{"compound": "gallium telluride (Ga2Te5)", "space_group": "I4/m, tetragonal", "lab value": "Ga2Te5 (I4/m): smallest direct gap = 1.36 eV (film, optical absorption corrected for scattering)", "method": "r2SCAN+D3(BJ)", "calculated largest energy gap near the Fermi level [eV]": 1.282, "calculated energy gap between occupied and unoccupied states [eV]": 1.282}
{"compound": "Zr3S2Se4", "space_group": "P3m1, trigonal", "system": "substitutional bromine on the selenium site (BrSe) (site 4 of 4), 1 in 16", "method": "DFT (LDA)", "calculated energy gap between occupied and unoccupied states [eV]": 0.000}